| Compound | Symmetry | Case | measured | Method | Result |
|---|---|---|---|---|---|
| TmCo2Si2 | #139 | - | - | PBE | magnetic moment 0.3 μB per atom |
| anhydrous lithium hydroxide (LiOH) | #129 | biaxially strained by -1% in the (001) plane | unstrained LiOH (P4/nmm): volume = 9.08 Å³/atom (diffraction) | LDA | volume 8 Å³ per atom |
| TaNbAsP | #44 | under uniaxial strain of +2% in the [100] direction | - | PBE | volume 17 Å³ per atom |
| RbLaRu2O6 | P4/mmm | on the lattice of KLaRu2O6 | - | r2SCAN | density of states within about 0.2 eV of the Fermi level 0.309 states/eV per atom; spin polarisation near the Fermi level -59.71 %; largest spin moment on one atom 1.414 μB |
| HfNi12Ga3 | P4/mmm | +1% biaxial strain in the (001) plane | - | PBE | largest spin moment on one atom 0.009 μB |
| ordered AlP0.75As0.25 | #121 | - | - | mBJ | hole mass (harmonic mean over directions) 0.392 m_e |
| Zn2HfSnO6 | #146 | under uniaxial strain of -1.5% in the [0001] direction | - | SevenNet-l3i5 (machine-learned potential) | energy relative to the unstrained cell 1.379 meV/atom; uniaxial stress, positive in tension -2.468 GPa |
| AlBN2 | #8 | ε_biax = +1% in the (001) plane, all other strains zero | - | PBE | static dielectric constant 11 |